Computed values

As measured, CdTe (F-43m) has a volume of 34.01 Å³/atom (diffraction). At the r²SCAN level, zincblende CdTe shows a cell volume per atom of 35.3 A^3/atom.
According to PBEsol, In$_2$Al$_2$P$_3$As (P$\bar{4}$m2) has a cell volume per atom of 23.4 A^3/atom.
Measurements on RhMn (Pm-3m) find a volume of 14.20 Å³/atom (diffraction). According to HSE06, RhMn (Pm$\bar{3}$m) has a cell volume per atom of 14.7 A^3/atom.
According to AM05, Cd$_2$SiO$_4$ (C2/m) has a cell volume per atom of 10.9 A^3/atom.
According to PBEsol, KNaLi$_2$Be$_4$Sb$_2$P$_2$ (Cm) has a cell volume per atom of 18.2 A^3/atom.
According to MACE-MPA-0+D3(BJ) (machine-learned potential), Mg$_2$SiGeO$_6$ (C2/m) has a cell volume per atom of 8.7 A^3/atom.
According to r²SCAN+D3(BJ)-ATM, LiAlI$_4$ (I$\bar{4}$) (-0.5% biaxial strain in the (100) plane) has a cell volume per atom of 38.9 A^3/atom.
According to r²SCAN, CsKNaLiTe$_2$ (Pmm2) has a cell volume per atom of 36.1 A^3/atom.